Cs6Ho21S34Cl (C2/m): theory against experiment

### Volume
| source | value | notes |
|---|---|---|
| r2SCAN+rVV10 | 26.89 Å³/atom | calculated |
| measured | 27.30 Å³/atom | 293 K, diffraction |